Q: What does optB88-vdW give for AgCu2Sn (Amm2) (+0.75% (100) biaxial strain)?
A: The density of states within about 0.2 eV of the Fermi level is 0.276 states/eV per atom, the energy relative to the unstrained cell is 0.624 meV/atom and the mean in-plane stress, positive in tension is 0.860 GPa.

Task: estimate the PBEsol result for PdCrO2 (C2/m).
Answer: density of states within about 0.4 eV of the Fermi level 0.357 states/eV per atom and largest spin moment on one atom 2.603 μB
In the lab, PdCrO2 (R-3m) shows an ordered moment of 2.2 μB (for Cr, at 2 K, by neutron diffraction, on a single crystal).

Q: What does PET-OMAD-S (machine-learned potential) give for Pb2SSe (R-3m)?
A: The volume is 27.1 Å³ per atom.

Task: estimate the GFN1-xTB (tight binding) result for WZrS4 (P-3m1) (remark: doubtful: it relaxed to a cell whose proportions differ from the given one's by over 8%).
Answer: shear modulus (Hill average) 24.28 GPa, Young's modulus (Hill average) 63.86 GPa, elastic constant C11 147.8 GPa, elastic constant C12 57.38 GPa and elastic constant C13 17.75 GPa

Task: estimate the PET-OMat-S+D3(BJ) (machine-learned potential) result for Mg3HgS3Se (Pm).
Answer: volume 23.9 Å³ per atom

Task: estimate the PBEsol result for Ca4NSbBr2 (I-4m2) (at 2 GPa).
Answer: change in volume -4.513 %

Q: What does SevenNet-l3i5 (machine-learned potential) give for PbAl2B2O7 (R32)?
A: The formation energy is -2.50 eV per atom.

Q: What does HSE06@PBE give for HgZn3Te4 (Amm2) (-2% uniaxial strain along [010])?
A: The theoretical smallest direct gap is 1.473 eV.